DFT results

According to hybrid DFT (HSE06), Ga substituting for In in Ni3Au2In2 [R-3m] (25% Ga) (remark: doubtful: this method may have relaxed the cell to another structure than the given one) has an electronic DOS in a window of about ±0.4 eV centered on the Fermi energy of 0.360 states/eV per atom.
According to HISS, double perovskite Sc2MnNiO6 (remark: not the ground state) has a total magnetic moment per atom of 0.50 μB per atom.
According to r2SCAN+D3(BJ), a sheet of triclinic ZrS2I2 [P-1, triclinic] (1 layer thick) has a valence band maximum below the vacuum level of 6.35 eV.
According to DFT (r2SCAN), a (11-20)-oriented rhombohedral BaPdAgZn surface [R3m, rhombohedral] (slab thickness = 11.2 Å) has a computed band gap Eg of 0.00 eV.
At the hybrid DFT (HSE06) level, a neutral vacancy on the Si sublattice (site 4 of 6) in monoclinic VMoPt4Si6 [Pm, monoclinic] (24-atom supercell, elemental reference states) (remark: doubtful: it includes the strain energy of another functional's geometry) shows a formation energy of 3.34 eV.
At the DFT (r2SCAN) level, orthorhombic Sc2HfNiCu2Al3 [Amm2, orthorhombic] shows an a-axis length of 3.506 Å, a unit-cell edge length b of 11.98 Å, a lattice constant c of 6.890 Å, a volumetric mass density of 6.141 g cm⁻³, an average nearest-neighbour interatomic distance of 2.581 Å and a separation of the closest pair of atoms of 2.439 Å.
According to hybrid DFT (HSE06), a Pt dopant on a Fe site in B2 iron monoaluminide (25% Pt-doped) (remark: doubtful: the cells may be in different spin or electronic states, so their differences needn't come from the stated change) has an electronic DOS in a window of about ±0.4 eV centered on the Fermi energy of 0.325 states/eV per atom, a near-EF spin polarization of -31.51 %, a net μ_spin per cell of 6.853 μ_B and a largest local spin magnetic moment μ_spin of 2.565 μ_B.
According to DFT (LDA), a (110)-oriented tetragonal Sr3PbTe4 surface [P4/mmm, tetragonal] (slab thickness = 6.6 Å) has an EA of 3.07 eV.
According to DFT (r2SCAN), a (010) film of GaAlN2 (thickness ~8 Å, B replacing the outermost Ga atoms) has a valence band maximum below the vacuum level of 5.24 eV.
According to DFT (r2SCAN), a neutral vacancy on the S sublattice (site 1 of 10) in triclinic V3S5 [P1, triclinic] (32-atom supercell) (remark: doubtful) has a net μ_spin per cell of 9.975 μ_B and a largest local spin magnetic moment μ_spin of 2.081 μ_B.
According to BEEF-vdW, a neutral vacancy on the Rh sublattice in tetragonal CrIr2Rh [P4/mmm, tetragonal] (32-atom supercell) (remark: doubtful) has a net μ_spin per cell of 10.44 μ_B.
At the DFT (r2SCAN) level, a neutral vacancy on the Th sublattice in Th3P4-type Th3Sb4 (28-atom supercell) shows a mean outward NN displacement Δr around the defect of 0.009 Å and a largest atomic shift in the host crystal of 0.101 Å.
At the r2SCAN+rVV10 level, a neutral Cl vacancy in K5F4Cl [R-3m] (40-atom cell) shows a net μ_spin per cell of 1 μ_B and a largest local spin magnetic moment μ_spin of 0.017 μ_B.
According to hybrid DFT (HSE06), monoclinic Sr2CuAsO [P21/m, monoclinic] has a volume per atom of 21.3 Å³ per atom.
Measurements on MgCe2Ni2 (P4/mbm) find a = 7.596, c = 3.767 Å (X-ray diffraction). According to DFT-PBEsol, tetragonal MgCe2Ni2 [P4/mbm, tetragonal] has an a-axis length of 7.446 Å, a lattice constant c of 3.537 Å, a volumetric mass density of 7.145 g cm⁻³, an average nearest-neighbour interatomic distance of 2.783 Å and a separation of the closest pair of atoms of 2.719 Å.
According to DFT-PBEsol, a (11-20)-oriented rhombohedral Pd3Ge4 surface [R-3m, rhombohedral] (slab thickness = 9.8 Å) has an electron work function of 4.67 eV.
At the DFT-PBEsol level, the (110) surface of MoMnFeAl [F-43m] (6.1 Å film) shows an average nearest-neighbour interatomic distance of 2.460 Å, a film thickness (nucleus to nucleus) of 4.484 Å and a separation of the closest pair of atoms of 2.401 Å.
At the DFT (r2SCAN) level, a Ge dopant on a Sb site in orthorhombic K2AuSb [Cmcm, orthorhombic] (1 out of 8) shows a net μ_spin per cell of 1 μ_B and a largest local spin magnetic moment μ_spin of 0.221 μ_B.
At the DFT (r2SCAN) level, a (110)-oriented tetragonal Ga2GeBi surface [I-42d, tetragonal] (slab thickness = 4.2 Å) shows an electronic DOS in a window of about ±0.2 eV centered on the Fermi energy of 0.217 states/eV per atom.
According to DFT (r2SCAN), Ge substituting for P (next to 3 B and 1 Ga) in GaB2P2Sb [P3m1] (1 in 8) has a substitution energy of 0.37 eV.
According to PET-OMat-S (machine-learned potential), a neutral vacancy on the Ti sublattice (next to 12 Fe and 4 Ti) in trigonal Ti3Fe8Pt [P3m1, trigonal] (36-atom supercell, elemental reference states) has a formation energy of 3.52 eV.
According to r2SCAN+SOC, a (110)-oriented orthorhombic W2PtPd3 surface [Pmm2, orthorhombic] (slab thickness = 9.0 Å) (remark: doubtful: it includes the strain energy of another functional's geometry) has a γ_surf of 2.12 J/m^2.
At the hybrid DFT (HSE06) level, tetragonal Sc4ZrPd5 [P4/mmm, tetragonal] (remark: doubtful: it includes the strain energy of another functional's geometry) shows an E_form of -0.97 eV/atom.
According to DFT-PBEsol, monoclinic AlTaNbW5 [Pm, monoclinic] has a volume per atom of 16.0 Å³ per atom.
At the GW (G₀W₀@r2SCAN) level, a neutral vacancy on the Sn sublattice (site 5 of 5) in monoclinic Mg3Sn5O8 [Pm, monoclinic] (32-atom supercell) (remark: doubtful) shows a computed maximum gap around the Fermi energy of 0.957 eV.
According to DFT (r2SCAN), orthorhombic Mo2InGaO8 [Imm2, orthorhombic] has a total magnetic moment per atom of 0.17 μB per atom.
According to DFT (r2SCAN), a (001)-oriented monoclinic LaBiO4 surface [C2/c, monoclinic] (slab thickness = 4.1 Å) has a valence band maximum below the vacuum level of 6.09 eV.
At the r2SCAN+rVV10 level, a C dopant on a Ge site in orthorhombic SnGeSi6 [Pmm2, orthorhombic] (1 out of 4) shows a substitution energy of 1.65 eV.
According to DFT (r2SCAN), Hg substituting for Al (site 3 of 8) in Ti2TaMoAl8 [Pmm2] (1 in 16) has an electronic DOS in a window of about ±0.4 eV centered on the Fermi energy of 0.486 states/eV per atom.
At the rVV10 level, a sheet of Sr2ZnO2I2 [I4/mmm] (1 layer) shows an energy of cleavage of 0.32 J/m^2.
At the HSE12s level, a (100) film of Zn2Ge3O8 (about 10 Å thick (on the ordered crystal's own axes), with Mg for the outermost Zn) shows a computed band gap Eg of 4.97 eV.
According to DFT (r2SCAN), a neutral vacancy on the P sublattice (4-fold site) in tetragonal La2Ni4AlP3 [P-4m2, tetragonal] (30-atom supercell) has an electronic DOS in a window of about ±0.4 eV centered on the Fermi energy of 0.647 states/eV per atom.